- CsCl-type CsBr (space group Pm-3m), +2.4% biaxial strain in the (110) plane, other dimensions held: PBEsol (remark: without LO-TO splitting) highest phonon wavenumber at q = 0 (without LO–TO splitting) 64 cm-1 [experimental value: unstrained CsBr (Pm-3m): highest zone-centre phonon = 76.39 cm⁻¹ (measured phonon dispersion)]
- trigonal Pb2HgSe3 (space group P-3m1): PET-MAD-S 1.6 (machine-learned potential) (remark: without LO-TO splitting) highest phonon wavenumber at q = 0 (without LO–TO splitting) 144 cm-1
- LiBiO3 (space group R3c), on the lattice of LiNbO3: PBEsol (remark: without LO-TO splitting) highest phonon wavenumber at q = 0 (without LO–TO splitting) 669 cm-1
- tetragonal ordered Zr0.5Ti0.5PdSn (space group P-4m2), at 2 GPa: PBE (remark: without LO-TO splitting) highest phonon wavenumber at q = 0 (without LO–TO splitting) 220 cm-1
- W2MoSi6 (space group C222), -1.2% biaxial strain in the (100) plane: PET-OMAD-S (machine-learned potential) (remark: without LO-TO splitting) highest phonon wavenumber at q = 0 (without LO–TO splitting) 427 cm-1
- AgI (space group Fm-3m): MS2 (remark: without LO-TO splitting) highest phonon wavenumber at q = 0 (without LO–TO splitting) 64 cm-1 [experimental value: AgI (P63mc): highest zone-centre phonon = 112 cm⁻¹ (nanostructure, Raman scattering)]
- tetragonal Hf2Au (space group I4/mmm), +3% biaxial strain in the (001) plane: revPBE (remark: without LO-TO splitting) highest phonon wavenumber at q = 0 (without LO–TO splitting) 162 cm-1
- orthorhombic Fe2CoAg (space group Pmmm): EAM (force field) (remark: without LO-TO splitting) highest phonon wavenumber at q = 0 (without LO–TO splitting) 248 cm-1
- rhombohedral FePtNi2 (space group R-3m): SevenNet-l3i5 (machine-learned potential) (remark: without LO-TO splitting) highest phonon wavenumber at q = 0 (without LO–TO splitting) 339 cm-1
- InN (space group F-43m), -1.6% biaxial strain in the (001) plane: PET-MAD-S 1.6 (machine-learned potential) (remark: without LO-TO splitting) highest phonon wavenumber at q = 0 (without LO–TO splitting) 479 cm-1 [experimental value: InN (F-43m): highest zone-centre phonon = 457 cm⁻¹ (film, Raman scattering)]
- orthorhombic YTlBr4 (space group Cmmm), +0.75% uniaxial strain along [001]: PBEsol (remark: without LO-TO splitting) highest phonon wavenumber at q = 0 (without LO–TO splitting) 194 cm-1
- rhombohedral Mg2AsBr (space group R3m), at 6 GPa: PBE (remark: without LO-TO splitting) highest phonon wavenumber at q = 0 (without LO–TO splitting) 367 cm-1
- BaPbRu2O6 (space group I-42m): MACE-MPA-0 (machine-learned potential) (remark: without LO-TO splitting) highest phonon wavenumber at q = 0 (without LO–TO splitting) 539 cm-1
- cubic K2CuPCl6 (space group Fm-3m): SevenNet-l3i5 (machine-learned potential) (remark: without LO-TO splitting) highest phonon wavenumber at q = 0 (without LO–TO splitting) 274 cm-1
- cubic Rb2SiF6 (space group Fm-3m), +1% uniaxial strain along [001], other dimensions held: PBE (remark: without LO-TO splitting) highest phonon wavenumber at q = 0 (without LO–TO splitting) 686 cm-1 [experimental value: unstrained Rb2SiF6 (Fm-3m): highest zone-centre phonon = 732 cm⁻¹ (powder, infrared absorption in Nujol mull)]
- zinc-blende SiC, +1% biaxial strain in the (111) plane: Tersoff (force field) (remark: without LO-TO splitting) highest phonon wavenumber at q = 0 (without LO–TO splitting) 981 cm-1 [experimental value: unstrained SiC (3C (zinc blende), F-43m): highest zone-centre phonon = 797.5 cm⁻¹ (292 K, FTIR reflectance)]
- w-BN (space group P63mc): PBE (remark: without LO-TO splitting) highest phonon wavenumber at q = 0 (without LO–TO splitting) 1110 cm-1 [experimental value: BN (hexagonal, AA' stacking, P63/mmc): highest zone-centre phonon = 1366 cm⁻¹ (Raman spectroscopy)]
- rhombohedral NaSbSeTe (space group R3m): PET-MAD-S 1.6 (machine-learned potential) (remark: without LO-TO splitting) highest phonon wavenumber at q = 0 (without LO–TO splitting) 174 cm-1
- antiperovskite Ca3SnO: r2SCAN (remark: without LO-TO splitting) highest phonon wavenumber at q = 0 (without LO–TO splitting) 304 cm-1
- B2 HfRu (space group Pm-3m), -3% biaxial strain in the (110) plane: PW91 (remark: without LO-TO splitting) highest phonon wavenumber at q = 0 (without LO–TO splitting) 188 cm-1
- rhombohedral Na2BiSbO6 (space group R3): MACE-MPA-0 (machine-learned potential) (remark: without LO-TO splitting) highest phonon wavenumber at q = 0 (without LO–TO splitting) 585 cm-1
- trigonal ordered CuS0.25Se0.25Te0.5 (space group P3m1): MACE-MPA-0 (machine-learned potential) (remark: without LO-TO splitting) highest phonon wavenumber at q = 0 (without LO–TO splitting) 297 cm-1
- trigonal Ge5Si (space group P3m1), at 0.5 GPa: Tersoff (force field) (remark: without LO-TO splitting) highest phonon wavenumber at q = 0 (without LO–TO splitting) 428 cm-1
- cubic Li3SrGaTe4 (space group P-43m): PET-OMAD-S (machine-learned potential) (remark: without LO-TO splitting) highest phonon wavenumber at q = 0 (without LO–TO splitting) 368 cm-1